First-principles data

Task: estimate the PBE result for AsGaInSb (space group Pmm2) (under biaxial strain of -1.2% in the (001) plane).
Answer: unit-cell parameter a 4.308 Å, b-axis length 4.343 Å, c 6.296 Å, D_calc 5.374 g/cc, mean nearest-neighbour distance 2.614 Å and minimum first-shell distance around Ga 2.554 Å

Task: estimate the PET-MAD-S 1.6 (machine-learned potential) result for ordered Sc0.75In0.25N (space group P4/mmm) (uniaxially strained by -1% along [100]) (remark: without LO-TO splitting).
Answer: top zone-centre optical mode 620 cm-1

Task: estimate the PBE result for Ag6Al3Au5 (space group P3m1) (remark: doubtful: it includes the strain energy of another functional's geometry).
Answer: formation energy per atom -0.06 eV/atom

Q: What does PBE give for AgAl5S8 (space group F-43m) (using the AgAl5Se8 cell parameters)?
A: The calculated smallest valence-to-conduction band gap at the same k-point is 0.721 eV.

Q: What does vdW-DF2 give for ordered InSb0.6As0.4 (space group I-4m2) (-2.25% biaxial strain in (001), no Poisson relaxation) (remark: doubtful)?
A: The elastic strain energy is 8.264 meV per atom.

Task: estimate the PBE result for CNa6Se (space group P-6m2) (remark: doubtful: it includes the strain energy of another functional's geometry).
Answer: formation energy per atom 0.12 eV/atom

Task: estimate the PBE+U result for Sr3NdMn2O8 (space group Amm2).
Answer: formation energy per atom -2.88 eV/atom

Q: What does HSE06 give for S3SeSnW (space group P3m1) (remark: doubtful: the step to a band edge, which was taken from another method's bands, may not hold here)?
A: The calculated E_g is 0.34 eV.

Q: What does LDA give for ottemannite tin sesquisulfide (under biaxial strain of +1% in the (010) plane)?
A: The V/N is 22.4 Å3/atom.
Experimentally, unstrained Sn2S3 (Pnma) has a volume of 23.28 Å³/atom (diffraction).

Task: estimate the PBE result for IrNi7Ge2Si6 (space group Pm) (+3% biaxial strain in the (001) plane).
Answer: unit-cell parameter a 5.437 Å, b-axis length 3.499 Å, c 11.18 Å, D_calc 7.158 g/cc, mean nearest-neighbour distance 2.336 Å and minimum first-shell distance around Ni 2.287 Å

Q: What does r2SCAN give for Pt3Ni4Ge3Si (space group P3m1)?
A: The DOS near E_F (about ±0.4 eV) is 0.414 states/eV per atom.

Task: estimate the HSE06@PBE result for Ga2AlN3 (space group P63mc).
Answer: calculated E_g 3.84 eV
In experiments on Ga2AlN3 (alloy, P63mc), the band gap is 4.09 eV (film, photoluminescence peak).

Q: What does PBEsol give for AlB2GaN4 (space group Cm) (under biaxial strain of -2% in the (100) plane)?
A: The V/N is 8.0 Å3/atom.

Task: estimate the optB88-vdW result for ordered Sc0.5Al0.5N (space group Cm) (remark: doubtful: it includes the strain energy of another functional's geometry).
Answer: formation energy per atom -1.80 eV/atom

Task: estimate the HSE06+D3(BJ)-ATM result for AlMgNaO3 (space group C2/c).
Answer: calculated smallest valence-to-conduction band gap at the same k-point 4.290 eV

Task: estimate the PBEsol result for F3Li2Na (space group Immm) (at 3 GPa).
Answer: unit-cell parameter a 2.904 Å, b-axis length 4.283 Å, c 8.870 Å, D_calc 2.826 g/cc, mean nearest-neighbour distance 1.993 Å and minimum first-shell distance around Na 2.142 Å

Task: estimate the LDA result for Co5Ir (space group Amm2).
Answer: DOS near E_F (about ±0.2 eV) 1.101 states/eV per atom, near-E_F spin polarization -25.81 % and maximum spin magnetic moment on a single atom 1.815 μ_B

Task: estimate the BLYP+U result for F3HgNi (space group Pm-3m) (alternating spin-up and spin-down (001) planes).
Answer: net magnetic moment μ 0.00 μB per atom

Task: estimate the rev-vdW-DF2 result for AgAlS5Sb2 (space group P3m1).
Answer: formation energy per atom -0.48 eV/atom

Q: What does BLYP give for Ba3HfF10 (space group Pmmm) (on the lattice of Pb3HfF10)?
A: The calculated E_g is 4.94 eV.

Task: estimate the PBEsol result for Sr2Ga3Al5 (space group P2).
Answer: unit-cell parameter a 6.213 Å, b-axis length 6.230 Å, c 6.305 Å, D_calc 4.036 g/cc, mean nearest-neighbour distance 2.744 Å and interaxial angle β in the conventional cell 118.9 °

Q: What does PBEsol give for Si10VW4 (space group I4/mmm)?
A: The DOS near E_F (about ±0.4 eV) is 0.210 states/eV per atom.

Task: estimate the r2SCAN result for Se2TeZn3 (space group P63mc).
Answer: electron effective mass 0.13 mₑ

Q: What does PBEsol give for VRuSi (space group P31m)?
A: The formation energy per atom is -0.50 eV/atom.

Task: estimate the PBE result for AgCuIn (space group R3m).
Answer: unit-cell parameter a 3.092 Å, c 19.77 Å, D_calc 8.713 g/cc and mean nearest-neighbour distance 2.728 Å

Q: What does PBEsol give for SnGeSi2O8 (space group Immm) (at 6 GPa)?
A: The static dielectric constant κ is 12.9.

Task: estimate the PBE+D3 result for willemite-II Si3N4 (space group I-43d) (remark: doubtful: it includes the strain energy of another functional's geometry).
Answer: ΔE relative to P63/m 88.11 meV per atom

Q: What does PBEsol give for LiGdSe2 (space group R-3m)?
A: The calculated E_g is 1.02 eV.

Q: What does MACE-MPA-0 (machine-learned potential) give for MnPtAs (space group P42/mmc) (remark: without LO-TO splitting)?
A: The top zone-centre optical mode is 230 cm-1.

Task: estimate the r2SCAN result for Co4FeO5 (space group P-1).
Answer: maximum spin magnetic moment on a single atom 3.580 μ_B

Task: estimate the PBE result for As2Ni4Ta (space group P42/mnm).
Answer: net magnetic moment μ 0.00 μB per atom

Task: estimate the PBE0@PBE result for a nanosheet of BiS6Sb3 (in-plane uniaxial ε = +0.5%, ⊥ shortest lattice translation) (remark: doubtful).
Answer: valence band maximum below the vacuum level 6.26 eV